Simulation summary

strontium peroxide (Immm, orthorhombic), (001) surface plane, t_film = 9.7 Å / GW (G0W0@r²SCAN) (remark: doubtful) / computed band gap 4.4 eV
Al6N4AsP (Cm, monoclinic) / GGA-PBEsol / computed band gap 2.1 eV
VPd2NiGe2 (P-4m2, tetragonal) / HSE / computed band gap 0.0 eV
HgZn2S2Se (R3m, rhombohedral), (11-20) surface plane, t_film = 9.8 Å / HISS / computed band gap 2.4 eV
CoNi5 (P-6m2, hexagonal), (11-20) surface plane, t_film = 3.7 Å / r²SCAN / computed band gap 0.0 eV
Pt2AuTe3 (P-3m1) / GGA-PBEsol / computed band gap 0.0 eV
PtTe (P42/mmc, tetragonal), (101) surface plane, t_film = 3.4 Å / HISS / computed band gap 0.0 eV [expt.: bulk PtTe (R-3m): band gap 0 eV (a metal, no gap)]
tricobalt boride (Pnma, orthorhombic), (100) surface plane, t_film = 12.7 Å / HSE / computed band gap 0.0 eV [expt.: bulk Co3B (Pnma): band gap 0 eV (a metal, no gap)]
InGa2Te2Se (Cm) / M06-SX / computed band gap 1.7 eV
In3AlGaP2As3 (Pm, monoclinic) / PBE0 / computed band gap 1.6 eV
CaIr2B2 (Fddd, orthorhombic), (010) surface plane, t_film = 4.6 Å / vdW-DF-cx / computed band gap 0.0 eV
Co3AuSn2, (10-10) thin film, around 11 Å in thickness, indices relative to the ordered structure's axes, outermost Sn exchanged for Bi / HSE / computed band gap 0.0 eV